Calculated properties

Ti2Nb2MoCo3 [P4/mmm], 4 + 4 superlattice by PET-OMat-S (machine-learned potential) → elastic stiffness coefficient c44 44.92 GPa, Poisson's ratio from the Hill-averaged bulk and shear moduli 0.362, isotropic aggregate V_P 5.486 km/s, transverse wave speed c_T in a polycrystalline solid 2.555 km/s, θ_D from elastic constants 350.3 K
OSr [P63/mmc, no. 194] by DFT-PBEsol → elastic stiffness coefficient c44 38.12 GPa, Poisson's ratio from the Hill-averaged bulk and shear moduli 0.273, isotropic aggregate V_P 5.447 km/s, transverse wave speed c_T in a polycrystalline solid 3.045 km/s, θ_D from elastic constants 396.2 K [experiment: OSr (Fm-3m): Poisson's ratio = 0.235 (isotropic average of measured elastic constants); OSr (phase not stated): longitudinal speed of sound = 5.899 km/s (80 K, Hill average of single-crystal elastic constants), transverse speed of sound = 3.548 km/s (160 K, Hill average of single-crystal elastic constants); OSr (rock salt, Fm-3m): Debye temperature = 438.1 K (298 K, from elastic constants, Hill average of single-crystal elastic constants, ultrasonic pulse)]
Ga2MgSe4 [P-42m, no. 111] by PET-OMAD-S (machine-learned potential) → elastic stiffness coefficient c44 22.39 GPa, highest zone-center phonon frequency of the computed cell 297.3 cm^-1, Poisson's ratio from the Hill-averaged bulk and shear moduli 0.288, isotropic aggregate V_P 3.793 km/s, transverse wave speed c_T in a polycrystalline solid 2.071 km/s, θ_D from elastic constants 235.8 K
BiInAsP [R3m], 1 + 1 superlattice by PET-OMAD-S (machine-learned potential) → elastic stiffness coefficient c44 32.53 GPa, highest zone-center phonon frequency of the computed cell 209.4 cm^-1, Poisson's ratio from the Hill-averaged bulk and shear moduli 0.322, isotropic aggregate V_P 3.537 km/s, transverse wave speed c_T in a polycrystalline solid 1.813 km/s, θ_D from elastic constants 211.2 K
AuPdPtTi [I-4m2, no. 119] by EAM (force field) → elastic stiffness coefficient c44 58.56 GPa, Poisson's ratio from the Hill-averaged bulk and shear moduli 0.409, isotropic aggregate V_P 3.930 km/s, transverse wave speed c_T in a polycrystalline solid 1.543 km/s, θ_D from elastic constants 206.1 K
Hg3ZnSe2Te2 [P3m1] by MACE-MPA-0+D3(BJ) (machine-learned potential) → elastic stiffness coefficient c44 10.63 GPa, highest zone-center phonon frequency of the computed cell 195.3 cm^-1, Poisson's ratio from the Hill-averaged bulk and shear moduli 0.370, isotropic aggregate V_P 2.872 km/s, transverse wave speed c_T in a polycrystalline solid 1.303 km/s, θ_D from elastic constants 139.6 K
Au2In3 [P-3m1] by PET-OMat-S (machine-learned potential) → elastic stiffness coefficient c44 4.98 GPa, highest zone-center phonon frequency of the computed cell 126.8 cm^-1, Poisson's ratio from the Hill-averaged bulk and shear moduli 0.426, isotropic aggregate V_P 2.454 km/s, transverse wave speed c_T in a polycrystalline solid 0.881 km/s, θ_D from elastic constants 102.6 K
Ga4NdSb2Y [P4/mmm, no. 123], superlattice with 1/1 periodicity by SevenNet-l3i5 (machine-learned potential) → elastic stiffness coefficient c44 17.56 GPa, Poisson's ratio from the Hill-averaged bulk and shear moduli 0.381, isotropic aggregate V_P 3.325 km/s, transverse wave speed c_T in a polycrystalline solid 1.458 km/s, θ_D from elastic constants 171.7 K
CoNiPd4 [P4/nmm, no. 129] by EAM (force field) → elastic stiffness coefficient c44 82.41 GPa, highest zone-center phonon frequency of the computed cell 248.8 cm^-1, Poisson's ratio from the Hill-averaged bulk and shear moduli 0.362, isotropic aggregate V_P 4.837 km/s, transverse wave speed c_T in a polycrystalline solid 2.248 km/s, θ_D from elastic constants 315.0 K
ScPtPdCd [I-4m2] by MACE-MPA-0 (machine-learned potential) → elastic stiffness coefficient c44 81.17 GPa, highest zone-center phonon frequency of the computed cell 205.9 cm^-1, Poisson's ratio from the Hill-averaged bulk and shear moduli 0.336, isotropic aggregate V_P 4.160 km/s, transverse wave speed c_T in a polycrystalline solid 2.069 km/s, θ_D from elastic constants 266.1 K
CrNi3 [P4/mmm, no. 123] by PET-OMat-S (machine-learned potential) → elastic stiffness coefficient c44 131.7 GPa, Poisson's ratio from the Hill-averaged bulk and shear moduli 0.311, isotropic aggregate V_P 6.132 km/s, transverse wave speed c_T in a polycrystalline solid 3.211 km/s, θ_D from elastic constants 483.1 K
Ag4AuPt [P-3m1, no. 164], superlattice with 1/1 periodicity by PET-MAD-S 1.6 (machine-learned potential) → elastic stiffness coefficient c44 23.08 GPa, Poisson's ratio from the Hill-averaged bulk and shear moduli 0.363, isotropic aggregate V_P 3.477 km/s, transverse wave speed c_T in a polycrystalline solid 1.611 km/s, θ_D from elastic constants 210.3 K